DFT results

PBEsol predicts that Sc4AuAg2Cd (space group R-3m, no. 166) has a lowest q = 0 optical phonon frequency ν_opt (minus sign if imaginary) of 40.79 cm-1.
PBEsol+DMFT predicts that WFeNi6 (space group P4/mmm, no. 123) (at a pressure of 7.5 GPa) has a long-time d-shell moment in the paramagnet (maximum over sites) of 2.610 μB and a largest instantaneous d-shell magnetic moment of 2.775 μB.
PBEsol gives Fe3PtNi4 (space group Pmmm, no. 47) a D(E) averaged from about 0.2 eV below to about 0.2 eV above E_F of 0.875 states/eV per atom, a near-E_F spin polarization of -57.67 % and a max. atomic spin moment m_s of 2.832 μB.
HSE06 predicts that SnGeO3 (space group P21/c) has a calculated min. direct gap of 2.914 eV.
LDA predicts that RuNiCu (space group Imm2) (at 7.5 GPa) has a D(E) averaged from about 0.2 eV below to about 0.2 eV above E_F of 1.375 states/eV per atom and a mean magnitude of the group velocity on the Fermi surface of 2.198 10⁵ m/s.
AM05 gives Pb6CdSnSe8 (space group P2/m, no. 10) (uniaxially strained by -1.5% along [100]) (remark: doubtful: the gap is so narrow that the bands may be crossed or inverted) a calculated min. direct gap of 0.138 eV.
r2SCAN predicts that BaGe2 (space group P6/mmm) has a D(E) averaged from about 0.2 eV below to about 0.2 eV above E_F of 0.484 states/eV per atom.
GAM predicts that Mg2NiGaO6 (space group R3, no. 146) (+1% (0001) biaxial strain, out-of-plane dimension fixed) has a D(E) averaged from about 0.2 eV below to about 0.2 eV above E_F of 0.548 states/eV per atom, a near-E_F spin polarization of -87.60 % and a max. atomic spin moment m_s of 0.192 μB.
rVV10 gives C7H7ClN2O (space group P-1, no. 2) a calculated band gap of 2.59 eV.
r2SCAN+D3(BJ) predicts that SnH3Cl (space group Cmc21, no. 36) has a hole effective mass (harmonic mean over directions) of 1.593 m_0.
HSE06 predicts that cobalt diselenide (CoSe2) (space group C2/m, no. 12) (at a pressure of 3 GPa) has a D(E) averaged from about 0.2 eV below to about 0.2 eV above E_F of 0.152 states/eV per atom.
LDA predicts that a sheet of bismuth oxyiodide (BiOI) has a calculated band gap of 1.55 eV.
r2SCAN+D3(BJ) predicts that C2H8ClN5O (space group P-1, no. 2) (uniaxially strained by -4.5% along [001]) has a V/N of 9.4 Å^3/atom. In the lab, unstrained C2H8ClN5O (P-1) shows a volume of 9.67 Å³/atom (120 K, diffraction).
r2SCAN gives In4SbAs3Ge4S4 (space group R3m, no. 160) (using the In4SbAs3Sn4S4 cell parameters) a D(E) averaged from about 0.4 eV below to about 0.4 eV above E_F of 0.085 states/eV per atom.
PBEsol gives CoPtFe6 (space group P-6m2, no. 187) (remark: not the ground state) an E_form of 0.11 eV atom⁻¹.
HSE06 predicts that platinum ditelluride (PtTe2) (space group P-3m1, no. 164) (under biaxial strain of +2% in the (0001) plane) has a D(E) averaged from about 0.2 eV below to about 0.2 eV above E_F of 0.302 states/eV per atom, a mean magnitude of the group velocity on the Fermi surface of 5.685 10⁵ m/s, an E_strain of 10.64 meV per atom and a mean in-plane stress (negative in compression) of 3.441 GPa.
r2SCAN gives InAlAsSb (space group Pmc21, no. 26) an E_form of -0.33 eV atom⁻¹.
rev-vdW-DF2 gives MgCdSn4O6 (space group Pm, no. 6) (+2% (001) biaxial strain, out-of-plane dimension fixed) an E_strain of 2.868 meV per atom and a mean in-plane stress (negative in compression) of 1.436 GPa.
PBEsol gives Lu3NiGa2In3 (space group P-62m) a V/N of 20.0 Å^3/atom.
HSE12s gives α-zinc pyrovanadate a calculated band gap of 4.37 eV.
r2SCAN gives Y4Al5Zn (space group Amm2, no. 38) (uniaxially strained by +0.5% along [100]) a V/N of 22.4 Å^3/atom.
PET-OMat-S (machine-learned potential) gives In2Ga2PSb3 (space group P-4m2, no. 115) a V/N of 30.6 Å^3/atom.
SevenNet-0 (machine-learned potential) gives Cu2SO3 (space group P21/c, no. 14) (remark: without LO-TO splitting) a highest optical phonon frequency at Γ of 820 cm-1.
PET-OMAD-S (machine-learned potential) gives CsAgO (space group I4/mmm) an incompressibility of 26 GPa.